Calculated properties

When tetragonal ZrTaCu2 (P4mm) is calculated with DFT-PBEsol, the lattice constant a is 4.454 Å, the lattice constant c is 9.483 Å, the density is 10.57 g/cm³, the mean distance to the nearest neighbour is 2.690 Å, the shortest distance from Cu to its first shell of neighbours is 2.634 Å and the longest distance from Cu to its first shell of neighbours is 3.444 Å.

We ran DFT-PBEsol on rhombohedral Mg4Zn3O7 (R-3m) (R-3m order with 43% unlike pairs) and found that its lattice constant a is 3.003 Å, its lattice constant c is 51.17 Å, its density is 5.055 g/cm³ and its mean distance to the nearest neighbour is 2.109 Å.

When MnCoPd2 (Pmmm) is calculated with DFT-PBE, the lattice constant a is 2.769 Å, the lattice constant b is 3.721 Å, the lattice constant c is 5.468 Å, the density is 9.631 g/cm³ and the mean distance to the nearest neighbour is 2.681 Å.

In the lab, Sr2CuWO6 (I4/m) shows a = 5.429, c = 8.417 Å (powder XRD). We ran DFT-PBE on Sr2CuWO6 (I4/m) and found that its lattice constant a is 5.446 Å, its lattice constant c is 8.668 Å, its density is 6.700 g/cm³, its mean distance to the nearest neighbour is 2.087 Å, its shortest distance from Cu to its first shell of neighbours is 1.994 Å and its longest distance from Cu to its first shell of neighbours is 1.994 Å.